DFT results

orthorhombic PbSrPI [Pmm2] | LDA | formation enthalpy: -0.68 eV atom⁻¹
rutile TaO2, -3.6% (110) biaxial strain | r2SCAN | strain perpendicular to the (110) plane: 1.239 %
Mn4Co8ZnIn3 [Pm-3m], -0.5% biaxial strain in the (110) plane | HSE06 | calculated electronic band gap: 0.00 eV
triclinic GaAl3P4S12Se4 [P1], +1% biaxial strain in (001), no Poisson relaxation | HSE06 | calculated electronic band gap: 3.16 eV
tetragonal AlCoTi2 [I4/mmm] | PET-OMat-S (machine-learned potential) | formation enthalpy: -0.41 eV atom⁻¹
SrNbS3 [Pm-3m] | PBEsol | formation enthalpy: -1.40 eV atom⁻¹
trigonal Hg3Pb3S2Se4 [P-3m1] | PBEsol | formation enthalpy: -0.34 eV atom⁻¹
trigonal FeBaSbO6 [P312], magnetic ordering: ferromagnetic | PBEsol | V/N: 14.5 Å³ per atom
trigonal Mo2ZrO8 [P-3m1], under uniaxial strain of -1% in the [1-100] direction | HSE06+D3 | average lateral strain: 0.536 %
GaBP2 [P3m1] | TM | V/N: 15.5 Å³ per atom
CrMnPt4Al2 [P4/mmm] | PBEsol (remark: not the ground state) | bulk modulus B_0: 204 GPa
antiperovskite SnY3C | HSE06 | calculated electronic band gap: 0.00 eV
monoclinic HgCd5O6 [C2/m], +0.8% (001) biaxial strain | HSE06 (remark: doubtful) | calculated E_g (direct): 0.291 eV
trigonal Pt5S3Se6Te [P3m1] | LDA | DOS near E_F (about ±0.4 eV): 0.289 states/eV per atom
tetragonal Pt3Co [P4/nmm] | optB88-vdW | net magnetic moment μ: 0.52 μB/atom [expt.: Co0.25Pt0.75 (Pm-3m): saturation moment per atom = 0.61 μB]
hexagonal Hf3Ta3GeSi2 [P-62m] | r2SCAN | V/N: 17.7 Å³ per atom